DFT results

| formula | space group | system | expt. | functional | remark | result |
|---|---|---|---|---|---|---|
| KCuO | I4/mmm | - | - | GGA-PBEsol | - | me* 0.54 m0 |
| In₂GaP₃ | Imm2 | +0.8% uniaxial strain parallel to [010] | - | GGA-PBEsol | - | longest In bond length in the first coordination shell 2.550 Å; average transverse strain -0.212 % |
| cubic barium yttrium tantalate | - | - | - | CHGNet 0.3.0 (machine-learned potential) | - | volume per atom 15.6 Å^3/atom |
| Fe₂CoNi | P4/mmm | under biaxial strain of -2% in the (001) plane | - | EAM (force field) | - | elastic strain energy 2.247 meV/atom; average in-plane stress (σxx + σyy)/2 (tensile > 0) -1.510 GPa |
| SrCaHfMnO6 | Pmmm | - | - | GGA-PBE | - | theoretical band gap 0.00 eV |
| CsCl-type cesium iodide | Pm3̄m | - | band gap = 6.4 eV (host lattice of activated phosphor) | GW (G₀W₀@LDA) | - | theoretical lowest direct band-gap energy E_dir 5.589 eV |
| m-hafnium oxide | - | - | - | GGA-PBEsol | - | me* 1.26 m0 |
| In₄Ga₃As₃Sb₄ | Cm | - | - | r²SCAN | - | lattice parameter along the a axis 19.06 Å; lattice constant b 4.381 Å; lattice constant c 10.68 Å; mass density 5.549 g/cm^3; average nearest-neighbor distance ⟨dNN⟩ 2.604 Å; lattice angle β of the conventional cell 112.2 degrees |
| Rb₁₂IClBr₁₀ | C2/m | at 1.5 GPa | - | r²SCAN | - | lattice parameter along the a axis 18.09 Å; lattice constant b 8.085 Å; lattice constant c 11.42 Å; mass density 4.165 g/cm^3; average nearest-neighbor distance ⟨dNN⟩ 3.454 Å; distance from iodine to the closest atom in its first coordination shell 3.571 Å |
| ordered CdS₀.₅Te₀.₅ | P3m1 | - | - | PBE+D4 | - | volume per atom 29.7 Å^3/atom |
| magnesium silicon arsenide (MgSiAs₂) | Pna2₁ | - | - | GGA-PBEsol | - | volume per atom 23.5 Å^3/atom |
| WNbS₃Se | P3m1 | - | - | optB88-vdW | - | lowest Γ-point phonon frequency excluding acoustic modes (imaginary reported as negative) 23.74 cm^-1 |
| magnesium germanium nitride (MgGeN₂) | P3m1 | under biaxial strain of +1% in the (0001) plane | MgGeN2 (Pna21): band gap = 4.28 eV (film, optical transmittance) | PBE0 | - | theoretical band gap 2.03 eV |
| Ag7In3 | P3m1 | +1.6% uniaxial strain along [0001] | - | GGA-PBE | doubtful: the k-mesh, or the interpolation on it, may be too coarse | elastic strain energy 0.905 meV/atom; σ (uniaxial, tension positive) 0.766 GPa |
| PtFeBO₄ | Pnma | - | - | PBE+U | - | maximum spin magnetic moment on a single atom 4.270 μ_B |
| In₇Te₁₀ | R32 | under biaxial strain of -2.4% in the (112̄0) plane | - | HSE06@PBE | - | theoretical band gap 1.62 eV |
| SnGeSi | C2/m | - | - | GGA-PBEsol | - | near-Fermi-level density of states (DOS, window half-width ≈ 0.2 eV) 0.087 states/eV per atom |
| ZrNbN₂ | P6̄m2 | - | - | LDA | - | near-Fermi-level density of states (DOS, window half-width ≈ 0.2 eV) 0.389 states/eV per atom; average Fermi velocity 4.192 10⁵ m/s |
| Li16Nb2N8O | R-3 | +1.6% biaxial strain in the (0001) plane | - | GGA-PBE | - | theoretical lowest direct band-gap energy E_dir 3.482 eV |
| Pt₃Fe | Pm3̄m | at the lattice parameters of Ni₃Fe | unstrained Fe0.25Pt0.75 (alloy, Fm-3m): saturation moment per atom = 0.94 μB (4.2 K, magnetization) | GGA-PBE | - | net spin moment 0.80 μB per atom |
| Mg₂GeO₂Se₂ | Cm | -4.5% strain along the [010] axis, no transverse cell relaxation | - | GGA-PBEsol | - | theoretical lowest direct band-gap energy E_dir 0.514 eV |
| AgNCO | R3m | at the lattice parameters of NaNCO | - | GGA-PBEsol | - | theoretical band gap 1.68 eV |
| Co₈CN | Fm3̄m | - | - | MACE-MPA-0 (machine-learned potential) | - | GH 106.0 GPa; Young's modulus E in the Hill approximation 270.4 GPa; elastic stiffness constant C11 390.1 GPa; elastic stiffness constant C12 105.3 GPa; elastic stiffness constant C44 86.93 GPa; polycrystalline Poisson's ratio ν (Hill average) 0.275 |
| WMo3SSe7 | - | sheet, -1% biaxial strain in its plane | - | r²SCAN | - | hole effective mass (harmonic mean over directions) 0.566 m0; elastic strain energy 3.256 meV/atom; mean in-plane 2D stress (positive = tensile) -1.578 N/m |